At the HSE06@PBE level, Al2O3 (R3m) shows a calculated smallest direct gap of 5.955 eV. In experiments on Al2O3 (corundum, R-3c), the band gap is 9.1 eV (300 K, normal-incidence specular reflectance). According to GW (G0W0@PBEsol), 2H-WTe2 (P63/mmc) has a calculated smallest direct gap of 1.298 eV. At the DFT-PBE level, YLuZr2O7 (No. 74) shows a calculated smallest direct gap of 2.614 eV. According to DFT-PBEsol, Cs2PtSi2 (No. 164) has a calculated smallest direct gap of 0.371 eV. According to DFT-r2SCAN, YSc2AlN4 (No. 123) has a calculated smallest direct gap of 0.603 eV. At the DFT-r2SCAN level, WMo3S8 (P-6m2) (-1% biaxial strain in the (0001) plane) shows a calculated smallest direct gap of 1.823 eV. At the HSE06@PBE level, BaZrO3 (No. 140) shows a calculated smallest direct gap of 4.980 eV. Experimentally, BaZrO3 (cubic perovskite, Pm-3m) has a smallest direct gap of 5.3 eV (Gamma-Gamma). According to HSE06+D3(BJ), HgZn3Se2Te2 (No. 156) has a calculated smallest direct gap of 0.412 eV. At the GW (G0W0@PBE) level, Ga4TeSeS2 (No. 156) shows a calculated smallest direct gap of 1.258 eV. According to PBE0@PBE, high quartz (SiO2) ((0001) in-plane biaxial strain of -3%) has a calculated smallest direct gap of 8.250 eV. Measurements on unstrained SiO2 (P42/mnm) find an optical gap of 8.75 eV (single crystal, 290 K, optical absorption threshold). According to DFT (LDA), MgCdZn3O5 (No. 160) ((10-10) in-plane biaxial strain of -3%) has a calculated smallest direct gap of 0.350 eV. According to LDA (VWN), rutile GeO2 (No. 136) has a calculated smallest direct gap of 1.822 eV. In experiments on it, the band gap is 4.68 eV (rutile).